Calculated properties

formula	symmetry	system	theory	remark	result	experiment
In4Al2P5As	P3m1	-	r2SCAN meta-GGA	-	computed smallest direct gap 1.239 eV	-
ErZrBi	P4/nmm, #129	-	PET-OMat-S (machine-learned potential)	-	formation energy -0.5 eV per atom	-
Hg4ZnSeTe4	R3m	-0.5% uniaxial strain along [0001]	r2SCAN meta-GGA	-	volume 33 Å³ per atom	-
Pb₂Zn₂Se₃Te	C2, #5	-	HSE06 hybrid DFT	-	mean electron effective mass 0.43 electron masses	-
Rb3KIn4P4H4	R3m	-	PET-OMAD-S (machine-learned potential)	-	elastic constant C44 17.51 GPa; Poisson's ratio (Hill average) 0.245; longitudinal speed of sound in a polycrystal 3.778 km/s; transverse speed of sound in a polycrystal 2.195 km/s; elastic Debye temperature 251.7 K	-
Nb₃Ru₃Ga₂	R3m, #160	-	optB88-vdW	doubtful: it includes the strain energy of another functional's geometry	formation energy -0.3 eV per atom	-
Ag5SbSe4	C2/m	-	r2SCAN meta-GGA	-	density 7.273 g/cm³; mean distance to the nearest neighbour 2.671 Å; lattice constant a 16.85 Å; lattice constant b 4.054 Å; lattice constant c 6.731 Å; β of the conventional cell 104.0 °	-
V₂SSe₃	Pmm2, #25	-	DFT-LDA	-	net magnetic moment 0.3 μB per atom	-
rhombohedral perovskite LaCuO₃	-	+2% uniaxial strain along [11-20]	r2SCAN meta-GGA	-	computed band gap 0.0 eV	-
CsGaCl₃	Pm3̄m, #221	started as Pm-3m	DFT (PBEsol)	-	bulk modulus 36 GPa	-
CaMg₅ZnCu	C2/c, #15	-	BEEF-vdW	doubtful: it includes the strain energy of another functional's geometry	energy relative to the Imm2 order 1.666 meV/atom	-
Cr₄IrRhSi₂	P4̄m2, #115	-	PET-OMat-S (machine-learned potential)	without LO-TO splitting	highest zone-center phonon frequency 345 cm⁻¹	-
SrHOI	C2/m, #12	on the lattice of SrHOBr	PBE0-1/3	-	computed smallest direct gap 6.885 eV	-
Ba₂CuB₂O₆	R3̄m, #166	-	SOGGA	-	net magnetic moment 0.1 μB per atom	-
CdI2-type hafnium disulphide	-	-	rev-vdW-DF2	-	hole mass (harmonic mean over directions) 0.707 m_e; shear modulus (Hill average) 27.59 GPa; Young's modulus (Hill average) 66.92 GPa; elastic constant C11 144.6 GPa; elastic constant C12 27.02 GPa	-
CClN	I4mm, #107	at 3 GPa	RS-DDH	-	computed smallest direct gap 8.163 eV	-
Pd6AgAl2	Fmmm	on the lattice of Pd6CuAl2	DFT (PBEsol)	-	bulk modulus 223 GPa	-
CV₂	P3̄m1, #164	+1% biaxial strain in the (11-20) plane	DFT-LDA	-	volume 11 Å³ per atom	unstrained CV2 (Pbcn): volume 10.99 Å³/atom (diffraction)
SnSSe	Pm	-	HSE06+D3	-	energy relative to the Pmn21 order 4.871 meV/atom	-
Ti₄RhCo₃	P4/mmm, #123	on the lattice of Sc4RhCo3	r2SCAN meta-GGA	-	net magnetic moment 0.4 μB per atom	-
NaIn3	Pm-3m	-	WC	doubtful	density of states within about 0.2 eV of the Fermi level 0.540 states/eV per atom; mean Fermi velocity 9.075 10⁵ m/s	-
Y₂Cr₂Si₃	C2/m, #12	-	HSE06 hybrid DFT	doubtful: it includes the strain energy of another functional's geometry	formation energy 0.0 eV per atom	-
MgSn₃Zn₂O₆	Cmm2, #35	-	SG4	-	mean electron effective mass 0.59 electron masses	-
Sr₂Cu₂ZrSe₅	C2/m, #12	+3% uniaxial strain along [010]	HSE06 hybrid DFT	-	computed smallest direct gap 0.945 eV	-
SnPtS₄	P2/m, #10	-	r2SCAN+rVV10	-	mean electron effective mass 0.51 electron masses	-
FeCoPBr	Pmm2	-	DFT-LDA	-	volume 16 Å³ per atom	-
rhombohedral BFO	-	+5.4% shear strain between [0001] and [11-20]	vdW-DF-cx	-	net magnetic moment 0.0 μB per atom	BiFeO3 (perovskite): saturation moment per atom 0.01 μB (in a saturating field, 5 K, weak ferromagnetism of canted antiferromagnet, epitaxial film, SQUID magnetometry)
B₂PSb	I4̄2d, #122	on the lattice of B2PAs	HSE06 hybrid DFT	-	bulk modulus 232 GPa	-
Sr₄In₃AuN₄	I4mm, #107	-1.5% biaxial strain in the (001) plane	HSE06 hybrid DFT	-	computed band gap 0.0 eV	-
C₄H₅N₃O₂	P1, #1	+2% uniaxial strain along [010]	r2SCAN+D3(BJ)	-	volume 9 Å³ per atom	unstrained C4H5N3O2 (P1): volume 9.69 Å³/atom (105 K, diffraction)
Ba2AlBiO6	I4/mmm	on the lattice of Sr2AlBiO6	DFT (PBEsol)	doubtful: two programs disagree under PBEsol	computed band gap 0.2 eV	-
Co₃Ru₂Si₅	C2/m, #12	-	r2SCAN meta-GGA	-	volume 12 Å³ per atom	-